Compound	Symmetry	Case	Functional	Remark	Result	measured
InAlO3	R-3c	-	SevenNet-0 (machine-learned potential)	-	volume 10.3 Å3/atom	-
Cs3Ca2Cl7	I4/mmm	at the lattice parameters of Rb3Ca2Cl7	mBJ	-	calculated energy band gap 6.63 eV	-
GaInP2	P3m1	-	HSE06@PBE	-	calculated direct gap Eg,dir 1.392 eV	Ga0.5In0.5P (alloy, F-43m): band gap 1.9 eV (298 K, direct, random alloy (disordered Ga/In))
GeScGaSe4	I-4m2	-	PBE	-	volume 23.2 Å3/atom	-
B2 LiHg	-	-	PET-OMat-S (machine-learned potential)	-	volume 18.5 Å3/atom	volume 17.76 Å³/atom (diffraction)
AlAg	C2/m	+1% biaxial strain parallel to (100)	optB88-vdW	-	near-Fermi-level density of states (DOS, window half-width ≈ 0.2 eV) 0.370 states/eV per atom; mean magnitude of the group velocity on the Fermi surface 9.644 10⁵ m/s	-
GeSb2Te4	R-3m	+1% biaxial strain parallel to (0001), zero out-of-plane strain	WC	-	total energy per atom referenced to zero strain 2.026 meV atom⁻¹; avg. in-plane stress (+ = tension) 1.078 GPa	-
Sn9Ge3O16	C222	-	MACE-MPA-0 (machine-learned potential)	without LO-TO splitting	highest optical phonon frequency at Γ 546 1/cm	-
Li8Cu3Co2O10	Cm	-	PBE+U	-	ΔHf -1.66 eV atom⁻¹	-
LiSbF4	R-3m	-	SevenNet-0 (machine-learned potential)	-	ΔHf -2.37 eV atom⁻¹	-
Pt2CuAl5	Pm	-	PBEsol	-	D_calc 8.363 g/cm3; mean NN distance 2.551 Å; unit-cell edge length a 4.454 Å; lattice parameter b 3.063 Å; lattice parameter c 8.782 Å; β (conventional cell) 102.7 °	-
Ta3WC4	C2/c	-	PW91	doubtful: it includes the strain energy of another functional's geometry	energy per atom referenced to the C2/m-ordered phase with 42% unlike pairs -1.122 meV atom⁻¹	-